Simulation summary

monoclinic ordered YAlGe0.5Si0.5 (C2/m, no. 12) was studied in PBE, where its density of states within about 0.4 eV of the Fermi energy equals 0.315 states/eV per atom. Within revTPSS, tetragonal WGeSi (I4mm, no. 107) is found to have a density of states within about 0.4 eV of the Fermi energy of 0.182 states/eV per atom. tetragonal SnTe2 (I41/amd, no. 141) was studied in LDA, where its density of states within about 0.4 eV of the Fermi energy equals 0.684 states/eV per atom. The point defect P(S) (site 1 of 3) in trigonal TaWS3Se (P3m1, no. 156) (16.7% P-doped) was studied in vdW-DF-cx, where its density of states within about 0.4 eV of the Fermi energy equals 0.249 states/eV per atom. Within PBEsol, the point defect Si(Mn)^{0} in B20 MnSi (supercell size: 32 atoms) is found to have a density of states within about 0.4 eV of the Fermi energy of 0.736 states/eV per atom, a spin polarisation in the vicinity of the Fermi level of -22.89 %, a net spin magnetic moment per cell of 12.51 Bohr magnetons and a maximum atom-resolved spin moment of 0.966 Bohr magnetons. Within PBE, bcc Ta is found to have a density of states within about 0.4 eV of the Fermi energy of 1.307 states/eV per atom, a G_VRH of 63.47 GPa, an E_VRH of 171.9 GPa, a second-order elastic constant C11 of 265.1 GPa, a second-order elastic constant C12 of 162.0 GPa and a second-order elastic constant C44 of 72.93 GPa. Experiment gives it a shear modulus of 69.2 GPa (bcc), a Young's modulus of 185 GPa (bcc, 293 K), a C11 of 260.9 GPa (single crystal, 298 K), a C12 of 157 GPa (bcc, single crystal, 300 K, adiabatic) and a C44 of 82.6 GPa (cubic, single crystal, 298 K). The point defect P(Se) in hexagonal WTiSe2Te2 (P-6m2, no. 187) (12.5% P-doped) was studied in rev-vdW-DF2, where its density of states within about 0.4 eV of the Fermi energy equals 0.638 states/eV per atom. Within LDA, the point defect Vac(O)^{0} (5-fold site) in orthorhombic SrRuO3 (Cmcm, no. 63) (supercell size: 30 atoms) is found to have a density of states within about 0.4 eV of the Fermi energy of 0.599 states/eV per atom. The point defect Hf(Ti) in hexagonal Zr3Ti2Si3 (P63/mcm, no. 193) (25% Hf-doped) was studied in SCAN, where its density of states within about 0.4 eV of the Fermi energy equals 0.534 states/eV per atom. A neutral Ge-on-Sn antisite in SnGe6Si (P3m1) (32-atom cell) was studied in LDA, where its density of states within about 0.4 eV of the Fermi energy equals 0.077 states/eV per atom. Within PW91, a neutral Na-on-Ti antisite in O3-NaTiO2 (R-3m) (28-atom cell) is found to have a density of states within about 0.4 eV of the Fermi energy of 0.313 states/eV per atom, a spin polarisation in the vicinity of the Fermi level of 29.86 %, a net spin magnetic moment per cell of 2.909 Bohr magnetons and a maximum atom-resolved spin moment of 0.422 Bohr magnetons. Within GFN1-xTB (tight binding), trigonal WNb3S7Se (P3m1, no. 156) is found to have a density of states within about 0.4 eV of the Fermi energy of 0.763 states/eV per atom. Within r²SCAN, Ti2WMoSi4 (Pmm2) is found to have a density of states within about 0.4 eV of the Fermi energy of 0.403 states/eV per atom. Within PBE+D3(BJ), the point defect Vac(W)^{0} (site 2 of 2) in orthorhombic W2MoReS8 (Pmm2, no. 25) (supercell size: 24 atoms) (remark: doubtful: the cells may differ in a second way, such as a distortion that only some of them made, so their differences needn't come from the stated change) is found to have a density of states within about 0.4 eV of the Fermi energy of 0.504 states/eV per atom. A neutral Co-on-Ti antisite in TiCoGe2Si2 (R3m) (24-atom cell) was studied in MS2, where its density of states within about 0.4 eV of the Fermi energy equals 0.406 states/eV per atom. Within LDA, the point defect I(S) in hexagonal MoTaS2Se2 (P-6m2, no. 187) (substitution level 1/8) is found to have a density of states within about 0.4 eV of the Fermi energy of 0.275 states/eV per atom. Within SCAN, monoclinic ZrPdNi2Si4 (Pm, no. 6) is found to have a density of states within about 0.4 eV of the Fermi energy of 0.390 states/eV per atom. Within r²SCAN, hexagonal ordered Ta0.5Nb0.5N (P-6, no. 174) is found to have a density of states within about 0.4 eV of the Fermi energy of 0.107 states/eV per atom. Within PBE, the point defect Mn(Ru) in cubic RuRhAgAl (F-43m, no. 216) (substitution level 1/8) is found to have a density of states within about 0.4 eV of the Fermi energy of 1.003 states/eV per atom, a spin polarisation in the vicinity of the Fermi level of -0.83 %, a net spin magnetic moment per cell of 4.622 Bohr magnetons and a maximum atom-resolved spin moment of 3.756 Bohr magnetons. Within PBEsol, monoclinic ordered WAl0.5Ga0.5B (C2, no. 5) is found to have a density of states within about 0.4 eV of the Fermi energy of 0.209 states/eV per atom. Within r²SCAN, the point defect Sn(Si) in orthorhombic ordered TaSi0.5Ge0.5 (Pmm2, no. 25) (substitution level 1/8) is found to have a density of states within about 0.4 eV of the Fermi energy of 0.386 states/eV per atom. The point defect Ta(Nb) (site 2 of 2) in trigonal NbSiC2 (P3m1, no. 156) (substitution level 1/8) was studied in LDA, where its density of states within about 0.4 eV of the Fermi energy equals 0.290 states/eV per atom. Within PBEsol, Co substituting for Rh in YRh2Si2 (I4/mmm) (1 in 10) is found to have a density of states within about 0.4 eV of the Fermi energy of 0.445 states/eV per atom. The point defect Cu(Pt) (site 3 of 4) in triclinic Pt2PbO4 (P-1, no. 2) (substitution level 1/8) was studied in PBE, where its density of states within about 0.4 eV of the Fermi energy equals 0.344 states/eV per atom. The point defect Pb(In) in rhombohedral InCu3O2 (R-3m, no. 166) (substitution level 1/4) was studied in PW91 (remark: doubtful), where its density of states within about 0.4 eV of the Fermi energy equals 0.181 states/eV per atom. Ba4ScSbTa2O12 (P4/mmm) was studied in PBEsol, where its density of states within about 0.4 eV of the Fermi energy equals 0.131 states/eV per atom. Within LAK, orthorhombic TiVSi2 (Pmmm, no. 47) is found to have a density of states within about 0.4 eV of the Fermi energy of 0.610 states/eV per atom. Si3CGe2 (Imm2) (under +1.6% of biaxial strain in the (001) plane (on the ordered crystal's own axes)) was studied in LDA, where its density of states within about 0.4 eV of the Fermi energy equals 0.092 states/eV per atom. rhombohedral InGaSe3 (R3c, no. 161) was studied in LDA, where its density of states within about 0.4 eV of the Fermi energy equals 0.069 states/eV per atom. The point defect Vac(O)^{0} (site 3 of 3) in monoclinic Rh3IrO8 (C2/m, no. 12) (supercell size: 24 atoms) was studied in SCAN, where its density of states within about 0.4 eV of the Fermi energy equals 0.563 states/eV per atom. The point defect Ta(Hf)^{0} in trigonal HfTa2C3 (P-3m1, no. 164) (supercell size: 24 atoms) was studied in LDA, where its density of states within about 0.4 eV of the Fermi energy equals 0.305 states/eV per atom. CaCo2As2 (I4/mmm) was studied in PBE, where its density of states within about 0.4 eV of the Fermi energy equals 0.636 states/eV per atom, its spin polarisation in the vicinity of the Fermi level equals 8.18 % and its maximum atom-resolved spin moment equals 0.662 Bohr magnetons. When it is measured, the ordered moment is 0.37 μB (for Co, 10 K, saturation magnetisation).